Calculations on an atomically thin sheet of GeBiSbSe4 with PBEsol yield an ionisation energy of 5.59 eV. With r2SCAN+rVV10, we obtain for beta-BiI in No. 12 a hole eff. mass (directional harmonic avg.) of 0.488 mₑ. Calculations on HfZr3Se8 in P-3m1 (+1% biaxial strain in the (0001) plane) with PBE+D3(BJ) yield a mean atomic volume of 24.7 Å³ per atom. With LDA, we obtain for HfGeO4 in No. 65 (under biaxial strain of -1.5% in the (001) plane) a mean atomic volume of 10.5 Å³ per atom. When unstrained HfGeO4 (I41/a) is measured, the volume is 10.34 Å³/atom (diffraction). With PBE, we obtain for ordered CdSe0.5Te0.5 in No. 156 (under biaxial strain of +1.5% in the (0001) plane) a calculated energy band gap of 0.20 eV. With PET-OMat-S (machine-learned potential), we obtain for HgZnTe2 in P-4m2 a heat of formation of -0.30 eV/atom. With MACE-MPA-0 (machine-learned potential), we obtain for BaTaNb2O6 in Amm2 a min. optical phonon freq. at Γ (imag. as negative) of 67.34 cm-1. With PBE, we obtain for TaP in No. 187 a min. optical phonon freq. at Γ (imag. as negative) of 330.4 cm-1.